DFT results

formula; symmetry; functional; volume [Å³/atom]; expt.
tetragonal Mg2Mn2Fe6As5; P4, tetragonal; DFT-r2SCAN; 15; -
cubic Na2CrO4; Fd-3m, cubic; DFT-r2SCAN; 12; Na2CrO4 (Cmcm): volume 13.84 Å³/atom (diffraction)
trigonal Na5Ag2Nb4O8; P-3m1, trigonal; DFT-r2SCAN; 12; -
TiPdAs; P-62m; r²SCAN+rVV10; 16; -
orthorhombic CsCuO2; Cmcm, orthorhombic; r²SCAN+U; 22; volume 21.59 Å³/atom (diffraction)
cubic V5Fe8Al3; Pm-3m, cubic; DFT-r2SCAN; 12; -
rhombohedral NaLi5P2; R-3m, rhombohedral; LAK; 14; -
rhombohedral RbPt2Te3; R-3m, rhombohedral; r²SCAN+rVV10; 31; -